Task: estimate the LDA result for Ga₄PAs₂Sb (space group No. 82).
Answer: effective mass of electrons 0.04 m_0

Task: estimate the HISS+SOC result for CsRbOsO₄ (space group No. 82) (remark: without LO-TO splitting).
Answer: highest-frequency Γ mode without LO–TO splitting 953 cm⁻¹

Q: What does GAM give for Mg₂LaTaSe₆ (space group No. 148)?
A: The effective mass of electrons is 0.60 m_0.

Task: estimate the PET-OMat-S+D3(BJ) (machine-learned potential) result for B₂BrI₅ (space group No. 6) (6 GPa).
Answer: volume 27.1 Å3/atom

Q: What does BEEF-vdW give for Zr₃STe₃Se₂ (space group No. 1)?
A: The calculated energy band gap is 0.00 eV.

Q: What does rVV10 give for TiS₃ (space group No. 63) (+0.75% isotropic strain within the (010) plane)?
A: The calculated direct band gap is 0.268 eV.
As measured, unstrained TiS3 (P21/m) has a band gap of 1.07 eV (optical absorption).

Task: estimate the MACE-MPA-0 (machine-learned potential) result for EuAg2GaGe (space group I4mm) (remark: without LO-TO splitting).
Answer: highest-frequency Γ mode without LO–TO splitting 200 cm⁻¹

Task: estimate the PBEsol result for RbNaZnO2 (space group C2/m).
Answer: formation energy per atom -1.30 eV per atom

Task: estimate the MACE-MPA-0 (machine-learned potential) result for Ti₄HfC₄ (space group No. 87).
Answer: volume 11.8 Å3/atom

Q: What does SG4 give for RbTaF6 (space group Fm-3m) (+2% uniaxial strain along [001]) (remark: without LO-TO splitting)?
A: The highest-frequency Γ mode without LO–TO splitting is 679 cm⁻¹.

Task: estimate the HSE06 result for LiHfNO (space group Pmmn) (on the lattice of LiTiNO).
Answer: calculated direct band gap 2.252 eV

Q: What does EV93 give for RbNaAuAs (space group No. 40)?
A: The calculated direct band gap is 1.368 eV.

Q: What does r²SCAN give for RbICl₂ (space group No. 166) (remark: without LO-TO splitting)?
A: The highest-frequency Γ mode without LO–TO splitting is 261 cm⁻¹.

Q: What does PBEsol give for MgPbF6 (space group Fm-3m) (remark: doubtful)?
A: The directional harmonic mean hole mass ⟨1/mh*⟩⁻¹ is 2.948 m_0.

Q: What does LDA give for VNb₂ (space group No. 139) (using the VMo₂ cell parameters)?
A: The N(E) within ~0.2 eV of EF is 1.373 states/eV per atom and the Fermi-surface average of vF is 4.391 10⁵ m/s.

Task: estimate the PBEsol result for LiYS₂ (space group No. 141) (-1.6% isotropic strain within the (001) plane).
Answer: static k value 20.9

Q: What does r²SCAN give for Sc3S4 (space group I4/mmm) (-1.6% biaxial strain in the (100) plane)?
A: The dimensionless electron–phonon coupling λel-ph is 0.248 and the mean free path of electrons at room temperature is 10.09 nm.

Task: estimate the PBEsol result for CdZnSSe (space group No. 156) (-1.6% isotropic strain within the (0001) plane) (remark: without LO-TO splitting).
Answer: highest-frequency Γ mode without LO–TO splitting 334 cm⁻¹

Task: estimate the r²SCAN+rVV10 result for BaSbAs (space group No. 65) (4.5 GPa) (remark: doubtful).
Answer: N(E) within ~0.2 eV of EF 0.274 states/eV per atom

Q: What does HSE06 give for Rb₂PbCl₆ (space group No. 164) (using the Cs₂PbCl₆ cell parameters)?
A: The frequency of the lowest Γ-point optical mode (negative values denote imaginary frequencies) is -27.20 cm⁻¹.

Task: estimate the r²SCANh result for KLaSSe (space group No. 160).
Answer: calculated energy band gap 3.29 eV

Task: estimate the PET-MAD-S 1.6 (machine-learned potential) result for Li₂ZnCl₂Br₂ (space group No. 65).
Answer: incompressibility 27 GPa

Q: What does HSE06 give for rhombohedral BiFeO₃ (+1% isotropic strain within the (10-10) plane)?
A: The frequency of the lowest Γ-point optical mode (negative values denote imaginary frequencies) is 69.65 cm⁻¹.

Task: estimate the PBEsol result for tetragonal SrSnO₃.
Answer: volume 13.3 Å3/atom
Experiment gives SrSnO3 (Pnma) a volume of 13.07 Å³/atom (diffraction).

Q: What does r²SCAN give for Rb2HgGeSe4 (space group I-42m) (-0.5% biaxial strain in the (100) plane)?
A: The calculated energy band gap is 1.88 eV.

Q: What does rVV10 give for Bi2Te3-type In₂Te₃ (space group No. 166) (remark: without LO-TO splitting)?
A: The highest-frequency Γ mode without LO–TO splitting is 133 cm⁻¹.

Task: estimate the PBEsol result for rocksalt YN.
Answer: volume 14.3 Å3/atom
Measurements on it find a volume of 14.50 Å³/atom (diffraction).

Task: estimate the PBEsol result for In₂AlSbAs₂ (space group No. 156).
Answer: Voigt–Reuss–Hill shear modulus 24.99 GPa, E_VRH 64.91 GPa, C11 89.87 GPa, C12 37.87 GPa, C13 31.15 GPa and C33 103.5 GPa

Task: estimate the evGW0@r²SCAN result for MgHg₃Te₄ (space group No. 215).
Answer: calculated direct band gap 0.696 eV

Task: estimate the HSE06 result for Cs₃K₂AuSb₂ (space group No. 166) (ε_biax = +2.4% in the (0001) plane, all other strains zero).
Answer: calculated direct band gap 1.793 eV

Task: estimate the LDA result for PtCu2 (space group I4/mmm).
Answer: volume 12.2 Å3/atom

Q: What does HISS give for Ag₂Sc₂SSe₃ (space group No. 5)?
A: The effective mass of electrons is 0.80 m_0.